Simulation summary

r²SCAN gives Mn2Ga6P (space group Pmm2) a magnetization M of 0.0 μB/atom.
r²SCAN gives La2MnIrN4 (space group P4/mmm, No. 123) a volume of 15 Å^3/atom.
the learned potential PET-MAD, at its own relaxed structure and not DFT's predicts that ScRuSn (space group I4/mmm, No. 139) has a MLIP-relaxed volume of 21.27 Å^3/atom, a MLFF-predicted E_form after MLFF relaxation of -0.166 eV per atom and a MLIP energy above competing phases (MLIP-relaxed structures) of 451 meV per atom.
a learned potential, on a structure that the potential relaxed and DFT didn't predicts that BiSc3Te6 (space group Pm, No. 6) has a MLIP-relaxed volume (no DFT relaxation) of 31.16 Å^3/atom, a MLIP formation energy (MLIP-relaxed structure, no DFT relaxation) of -1.091 eV per atom and a ML-potential decomposition energy (negative if stable, structure relaxed by the potential and not by DFT) of 15 meV per atom.
HSE06 predicts that Al2VO4 (space group Imma, No. 74) has a ΔEf of -2.9 eV per atom.
r²SCAN predicts that YAg2O4 (space group C2/c, No. 15) has a calculated density of 6.96 g/cc, a formation energy ΔEcp relative to the most competing phases of -22 meV per atom and an atomization energy per atom of 4.54 eV per atom.
r2SCAN+rVV10 gives CaMg2Se3 (space group I4/mmm, No. 139) (remark: the crystal is unstable) a decomposition energy for Se(s) loss of 2.82 eV per Se atom.
r2SCAN+rVV10 predicts that SnIr2O7 (space group P42/mmc) has a volume of 13 Å^3/atom.
derived from the RPA on the volume (on r2SCAN's orbitals) gives CaCo2AlSi2 (space group Cmmm) a theoretical density from the RPA equilibrium volume of 4.44 g/cc.
r²SCAN gives Heusler Co2ZrSn a site magnetic moment (max.) of 1.25 μB, a saturation magnetic polarisation Js of 0.38 T, a spin polarization ratio at the Fermi energy (absolute value) of 100 % and an energy of the lowest non-ferromagnetic order relative to the ferromagnetic state of 119 meV per magnetic atom. As measured, Co2ZrSn (Fm-3m) has a saturation moment per atom of 0.453 μB (Heusler).
r²SCAN gives SrIr2O5 (space group P-1) a site magnetic moment (max.) of 0.30 μB and a saturation magnetic polarisation Js of 0.00 T.
r²SCAN predicts that Be5C2H2 (space group P63mc, No. 186) has a magnetization M of 0.0 μB/atom.
r²SCAN gives ThC (space group P63/mmc) a volume of 19 Å^3/atom. As measured, ThC (Fm-3m) has a volume of 24.46 Å³/atom (diffraction).
r²SCAN predicts that Ba2SrFeN3 (space group P-1, No. 2) has a site magnetic moment (max.) of 1.65 μB, a saturation magnetic polarisation Js of 0.00 T and an energy of the lowest non-ferromagnetic order relative to the ferromagnetic state of -36 meV per magnetic atom.
r²SCAN predicts that the (101) Zr3S surface (space group Cm, No. 8) has an E_surf of 1.1 J m⁻².
r²SCAN gives KZn2Po2 (space group I4/mmm, No. 139) a ΔEf of -0.3 eV per atom.